DFT results

Formula & Space group & System & Theory & Result & measured \\
\hline
WMoPt2 & Pmm2 & Mn substituting for Mo, 1 in 8 & r2SCAN & density of states N(E) averaged over approximately E_F ± 0.4 eV 0.568 states/eV per atom; electron spin polarization in an energy window around E_F 2.60 %; net magnetic moment of the simulation cell (spin only) 3.413 μ_B; highest spin magnetic moment among all atomic sites 3.809 μ_B & - \\
KHgSb & P63/mmc & (11-20) surface, 9.6 Å film & HSE06 & conduction band minimum below the vacuum level 2.90 eV & - \\
orthorhombic CsPbBr3 & Pnma & (010) surface, 7.0 Å film & PBE & avg. NN distance r_NN 3.030 Å; separation of the film's two opposite outermost atomic planes 6.808 Å; minimum nearest-neighbour distance 2.741 Å & - \\
Cd2SeTe & P3m1, no. 156 & - & PBE & mean atomic volume 33.1 A^3/atom & - \\
VTaC2 & P-6, no. 174 & - & r2SCAN+rVV10 & mean atomic volume 10.9 A^3/atom & - \\
Ba3SrNb2O9 & P-3m1, no. 164 & Ge-for-Nb substitution, 1 in 4 & PBE & net magnetic moment of the simulation cell (spin only) 0.973 μ_B; highest spin magnetic moment among all atomic sites 0.191 μ_B & - \\
orthorhombic BaBr2 & Pnma & (001) surface, 4.9 Å film & r2SCAN & conduction band minimum below the vacuum level 2.07 eV & - \\
Sb2SeTe2 & R-3m, no. 166 & 2D sheet, 1 layer & PBE+D4 & theoretical band gap E_g 0.85 eV & bulk Sb2SeTe2 (alloy, R-3m): band gap = 0.24 eV (300 K, infrared transmission) \\